Calculated properties

compound  symmetry  system  method  remark  V/N [Å3/atom]  experiment
MgCdPI  P3m1  +1% biaxial strain in the (0001) plane  PET-OMAD-S+D3(BJ) (machine-learned potential)  -  29  -
Ag$_2$PtV$_3$O$_8$  Cmc2$_1$  -  PBE+U  -  12  -
ordered Sc$_{0.5}$Al$_{0.5}$N  R$\bar{3}$m  -  DFT-PBE  -  10  -
Co3Si  P63/mmc  spins ferromagnetic  DFT-PBEsol  -  10  -
B1 ZrC  -  -  SCAN  -  13  volume = 12.98 Å³/atom (298 K, diffraction)
PtPdGeSi  Pm  at 7.5 GPa  PET-OMat-S (machine-learned potential)  -  15  -
ordered Cd$_{0.75}$Zn$_{0.25}$S  Cm  +1.2% uniaxial strain along [100]  optB88-vdW  -  25  -
Ag2PbGeSe4  I-4  +1% uniaxial strain along [110]  MACE-MPA-0 (machine-learned potential)  -  30  -
LaRu$_2$As$_2$  I4/mmm  -  DFT-PBE  -  19  -
GaBSb$_2$  P3m1  -  PET-OMat-S (machine-learned potential)  -  24  -
low cristobalite (SiO$_2$)  -  -  MACE-MPA-0 (machine-learned potential)  -  16  volume = 14.11 Å³/atom (10 K, diffraction)
TaMoO$_4$  I4$_1$md  -  DFT-PBEsol  -  11  -
PtNiGeSi  Pm  at 10 GPa  optB88-vdW  -  14  -
Au3As  Pm-3m  -  DFT-PBEsol  -  18  -
PtPdNi$_2$Ge$_4$  Pm  +1.5% biaxial strain in the (001) plane  DFT-PBEsol  -  15  -
Sc$_5$InN$_6$  P2/m  +0.8% biaxial strain in the (001) plane  DFT-PBE  -  12  -
NbRu$_2$IrO$_8$  Imm2  -  DFT-PBEsol  -  11  -
Hf$_5$TiN$_6$  P4/mmm  -2% uniaxial strain along [100]  PET-OMAD-S (machine-learned potential)  -  11  -
NbSeTe  P6$_3$mc  -  PBE+D3(BJ)  -  23  -
LaRu$_2$Cd$_2$B  P4/mmm  -  PET-MAD-S 1.6 (machine-learned potential)  -  18  -
ZrNb$_3$C$_4$  R$\bar{3}$m  -1.5% biaxial strain in the (0001) plane  PET-OMAD-S (machine-learned potential)  -  11  -
Ti$_2$V$_4$TaNbSi$_8$  Amm2  -0.8% uniaxial strain along [100]  SevenNet-l3i5 (machine-learned potential)  doubtful: it relaxed to a cell whose proportions differ from the given one's by over 8%  14  -
ordered GaAs$_{0.6}$Sb$_{0.4}$  R3m  -  DFT-PBEsol  -  25  -
Pb$_2$ZrNbO$_6$  P4/mmm  at 12 GPa  DFT (LDA)  -  13  -